Calculated properties

GGA-PBEsol predicts that ScTa₄Fe₅ in P4/mmm has a K0 of 207 GPa.
TASK gives K₂Au₄AsPSe₈ in P222 (remark: doubtful) a conduction-band effective mass of 0.80 mₑ.
GGA-PBEsol predicts that MnCuGa in P6̄m2 has a cell length a of 4.074 Å, a unit cell dimension c of 2.660 Å, a density of 8.174 g/cc, an average nearest-neighbour interatomic distance of 2.455 Å and a minimum distance between any two atoms of 2.352 Å.
r²SCAN+SOC predicts that Mg_Ca in CaTi₂O₄ in Cmcm (substitution level 1/6) (remark: doubtful: it includes the strain energy of another functional's geometry) has a substitution energy of 1.48 eV.
PBEsol+DMFT gives TiWCo₃Al₃ in P4̄m2 a largest long-lived d-shell local moment in the paramagnetic state of 0.502 μ_B and a largest equal-time local magnetic moment of any d shell of 1.660 μ_B.
PET-OMat-S (machine-learned potential) predicts that V₄SbSe₈ in F4̄3m has a c11 of 55.60 GPa, a c12 of 47.70 GPa and a c44 of -144.6 GPa.
r²SCAN gives Al₂C in P6₃/mmc (remark: doubtful: the gap is so narrow that the bands may be crossed or inverted) a calculated minimum direct band gap of 0.872 eV.
SCAN+rVV10 predicts that LaNbSi₃ in P6₃/mmc has a near-Fermi-level density of states (DOS, window half-width ≈ 0.4 eV) of 0.402 states/eV per atom.
r²SCAN predicts that CoPdNi₂(112̄0) surface in R3m (film 3.8 angstroms in thickness) has an E_surf of 2.09 J m⁻².
MACE-MPA-0 (machine-learned potential) predicts that Sc₃Ti₃Zn₇ in R3m has a transverse elastic wave velocity in the polycrystal of 2.572 km/s and a θD from elastic constants of 334.0 K.
GFN1-xTB (tight binding) predicts that rock-salt VN has a mean atomic volume of 8.3 Å3/atom. Measurements on VN (Fm-3m) find a volume of 8.82 Å³/atom (293 K, diffraction).
GGA-PBEsol gives In₂Ga₂B₄As₅P₃ in P1 a mixing energy relative to InGaB₂As₄ and InGaB₂P₄ in the Cm structure of -0.915 meV atom⁻¹.
r²SCAN+rVV10 gives an ultrathin sheet of In₂SiS₃ in P1̄ (layer count 3) (remark: doubtful: the k-points may have missed a band edge, or a crossing of bands) a calculated energy band gap of 2.02 eV.
GGA-PBEsol gives Pt_Ni (next to 4 Ni and 8 Zn) in FeNi₄Zn₃ in P4/mmm (x_Pt = 12.5%) a near-Fermi-level density of states (DOS, window half-width ≈ 0.4 eV) of 0.565 states/eV per atom, a spin polarization around the Fermi energy of -27.49 %, a total magnetic moment per cell of 6.71 μ_B and a max. atomic spin moment ms of 2.635 μ_B.
GGA-PBEsol gives CaMgSi₂P₄(100) surface in I4̄ (film 6.3 angstroms in thickness) an ionization energy of 5.42 eV.
r²SCAN predicts that HfMn₄As₂(100) surface in P4₂/mnm (film 10.4 angstroms in thickness) has a magnetic moment per atom of 1.51 Bohr magnetons per atom.
HSE gives neutral v_Pt (next to 1 Ca, 4 Pt, 3 Sn and 3 Y) in CaYPt₄Sn₂ in P6̄m2 (32-atom supercell, referenced to the pure elements) (remark: doubtful: it includes the strain energy of another functional's geometry) a defect formation enthalpy ΔHf of 1.75 eV.
HSEsol gives Sr₂Cu(101) surface in I4/mcm (film 10.3 angstroms in thickness) a near-Fermi-level density of states (DOS, window half-width ≈ 0.2 eV) of 0.705 states/eV per atom.
r²SCAN gives Mg₂Co₂Si in P4/mbm a formation energy per atom of -0.11 eV atom⁻¹.
vdW-DF2 gives V₂Fe₂PtNi₃ in I4mm a magnetic moment per atom of 0.74 Bohr magnetons per atom.
r²SCAN gives Nb substituting for Ge in chalcopyrite CdGeP2 in I-42d (1 in 8) a total magnetic moment per cell of 1 μ_B and a max. atomic spin moment ms of 0.558 μ_B.
LAK gives NaBGeO₄(100) surface in I4̄ (film 9.6 angstroms in thickness) (remark: doubtful: it includes the strain energy of another functional's geometry) an E_surf of 1.50 J m⁻².
GAM gives the (010) surface of KLiO in Cmce (9.5 Å film) an ionization energy of 3.91 eV.
MACE-MPA-0 (machine-learned potential) predicts that HfPtSi₂(010) surface in Pmn2₁ (film 5.7 angstroms in thickness) has an E_surf of 1.49 J m⁻².